DFT results

According to HSEsol, Ca3Ga3TaSi2O14 (P321) has a lattice constant a of 8.046 Å and a lattice constant c of 4.945 Å. Experiment gives Ca3Ga3TaSi2O14 (P321) a = 8.098, c = 4.977 Å (single crystal, 100 K, single-crystal X-ray diffraction).
According to r2SCAN+D4, Reuss's bound, as under hydrostatic pressure, eitelite Na2Mg(CO3)2 has a bulk modulus of 75 GPa. In experiments on Na2Mg(CO3)2 (R-3), the bulk modulus is 68.6 GPa (single crystal, synchrotron single-crystal XRD in a diamond-anvil cell).
At the r2SCAN level, Pd3P2S8 (P-3m1, No. 164) shows a lattice constant a of 7.057 Å and a lattice constant c of 7.318 Å. Measurements on it find a = 6.836, c = 7.239 Å (trigonal, single crystal).
According to PBE+D3, Co4Nb2O9 (P-3c1, No. 165) (remark: D3 may have made this false; in its own antiferromagnetic order) has a net moment of 0.0 μB per atom.
At the rev-vdW-DF2 level, ThSi2 (P6/mmm) shows a volume of 20 Å³ per atom. As measured, it has a volume of 20.38 Å³/atom (diffraction).
At the PBE+U level, NaMnF3 (Pnma, No. 62) (remark: in its own antiferromagnetic order) shows a net moment of 0.0 μB per atom.
According to vdW-DF-cx, gupeiite (Fe3Si) has an isotropic shear modulus of 108 GPa, an isotropic Young's modulus of 281 GPa, an isotropic Poisson's ratio of 0.299, an elastic constant C11 of 315 GPa, an elastic constant C12 of 192 GPa and an elastic constant C13 of 192 GPa. When it is measured, the shear modulus is 88 GPa (experimental value quoted from Rausch and Kayser), the Young's modulus is 200 GPa (polycrystal, 293 K, flexural resonance), the C11 is 232 GPa (single crystal, 293 K, ultrasonic) and the C12 is 156 GPa (single crystal, 293 K, ultrasonic).
According to rVV10, filled skutterudite LaRu4P12 has an isotropic shear modulus of 96.1 GPa, an isotropic Young's modulus of 237 GPa, an isotropic Poisson's ratio of 0.235, an elastic constant C11 of 273 GPa, an elastic constant C12 of 87.5 GPa and an elastic constant C13 of 87.5 GPa.